Calculated properties

Formula  Symmetry  Method  Volume [Å³ per atom]  expt.
Ba3RuFe2O9  P-3m1  r2SCAN  12.7  -
ZnCd₄SeS₄  P1, No. 1  HSE06  24.9  -
zinc metatitanate  Cmc2₁, No. 36  SevenNet-l3i5 (machine-learned potential)  10.9  -
Hf₂TiSiGe  Pmc2₁, No. 26  PET-OMat-S (machine-learned potential)  17.7  -
Cr  Im-3m  r2SCAN+rVV10  11.2  volume 11.99 Å³/atom (diffraction)
ZrRuIrAl  F-43m, No. 216  PET-OMat-S+D3(BJ) (machine-learned potential)  15.3  -
Cs2LiAgBr4  P4mm  rVV10  34.2  -
AuAg4Al  Cmmm  r2SCAN+SOC  16.8  -
TiW₃  Fm-3m, No. 225  r2SCAN  15.8  -
MnFe₅Ni₄  Pmmm, No. 47  MEAM (force field)  11.6  -
NbCoTe₂  Cmce, No. 64  r2SCAN+D3(BJ)  22.1  volume 22.05 Å³/atom (diffraction)
BaSc₂S₃  P-3m1, No. 164  r2SCAN+SOC  21.5  -
LuAlC  P2₁/m, No. 11  SG4  15.0  -
Mg₂PtSn  P6₃/mmc, No. 194  PET-OMat-S (machine-learned potential)  19.9  -
K2NaBi  P63/mmc  PET-OMAD-S (machine-learned potential)  38.6  -
AuSn₂Sb  R-3m, No. 166  PBEsol  25.1  -
CoAgSb₂  P-3m1, No. 164  PBEsol  19.5  -
Ba₂CdSb₂  Cmc2₁, No. 36  PBEsol  36.6  -
Rh4Co5  I4/mmm  PBEsol  11.9  -
ZrMn₂B₂  I4/mmm, No. 139  r2SCAN  11.0  -
Sc₂CoSi₂  C2/m, No. 12  r2SCAN  16.0  -
ZrTi3Nb2Sb2  I4mm  PBEsol  18.3  -
Sr₃MgIn  Cmcm, No. 63  SevenNet-l3i5 (machine-learned potential)  38.5  -
Mo4BSi  P4/mcc  r2SCAN  13.3  -